HSE run on Cs2Hg2Sb4SnZn in C222, no. 21 finished: theoretical bandgap = 0.61 eV
DD-RSH-CAM with spin-orbit coupling run on HgMgO2 in R-3m, no. 166 finished: theoretical bandgap = 4.12 eV
HSE run on B6BaO10 in P2_1, no. 4 finished: theoretical bandgap = 8.54 eV
G0W0 with spin-orbit coupling run on Ge3O8Si in Immm, no. 71 finished: theoretical bandgap = 5.31 eV
HSE run on O12Sr9Y2 in P-3m1, no. 164 finished: theoretical bandgap = 4.79 eV
HSE run on Pt2SSn2Te in P2_1, no. 4 finished: theoretical bandgap = 0.41 eV
HSE run on copper tantalum telluride in I-4c2, no. 120 finished: theoretical bandgap = 1.23 eV
HSE run on Cs2Li2HfO4 in P42/mcm finished: theoretical bandgap = 5.38 eV
HSE run on Ba2CaHf3NaO12Ta in P1, no. 1 finished: theoretical bandgap = 4.62 eV
HSE run on GdLuO2(O2) in Cm finished: theoretical bandgap = 5.72 eV
HSE run on Au2CdS4Sn in P-42c, no. 112 finished: theoretical bandgap = 2.33 eV
QSGW run on aluminium antimonate in P-42_1m, no. 113 finished: theoretical bandgap = 3.70 eV
HSEsol run on BaHf2PbS6 in Pmn2_1, no. 31 finished: theoretical bandgap = 1.76 eV
HSE06+D3 run on digallium monosulfide in P-3m1, no. 164 finished: theoretical bandgap = 0.00 eV
HSE run on LiLaGaNbN4 in P31 finished: theoretical bandgap = 3.49 eV
GGA-PBEsol run on Cu6Mg4RhSi6 in Im-3m, no. 229 finished: theoretical bandgap = 0.00 eV
HSE run on GaInK2Sn4 in I-42d, no. 122 finished: theoretical bandgap = 0.80 eV
GW (G0W0 from r²SCAN) run on CaN2Sn in R-3m, no. 166, start: r²SCAN finished: theoretical bandgap = 2.94 eV; vs experiment: band gap 2.3 eV (UV-vis diffuse reflectance)
HSE06+D3 run on Cd2GeP4Si in I-4, no. 82 finished: theoretical bandgap = 2.00 eV
r²SCAN run on Dy2MgSn2 in P4/mbm, no. 127 (remark: 4f levels left out) finished: theoretical bandgap = 0.00 eV
r²SCAN run on Ag3VSe4 in P-43m finished: theoretical bandgap = 0.74 eV
GW (G0W0 from r²SCAN) run on Be2GeSiN4 in P-4m2, start: r²SCAN finished: theoretical bandgap = 5.35 eV
G0W0 with spin-orbit coupling run on YMoB4 in Pbam finished: theoretical bandgap = 0.40 eV; vs experiment: band gap 0.28 eV (resistivity vs temperature)
HSE run on Au3Sn2Si3P6 in I-43m finished: theoretical bandgap = 0.32 eV
an optimally tuned hybrid run on magnesium tetraphosphide in P4_12_12, no. 92 finished: theoretical bandgap = 2.14 eV
HSE run on BaGeSn in P2_1/c, no. 14 finished: theoretical bandgap = 0.52 eV
r²SCAN0 run on Sr3SiO5 in P4/ncc finished: theoretical bandgap = 6.81 eV
HSE run on AlCs3O3 in C2/m, no. 12 finished: theoretical bandgap = 4.19 eV
HSE run on Ca6ClNSn2 in Fm-3m, no. 225 finished: theoretical bandgap = 0.52 eV
HSE run on La4Sn3 in I-43d, no. 220 finished: theoretical bandgap = 0.00 eV
GGA-PBEsol run on CdO4Pt3 in Pm-3n, no. 223 finished: theoretical bandgap = 0.00 eV
HSE run on PtSi2 in Pnnm, no. 58 finished: theoretical bandgap = 0.00 eV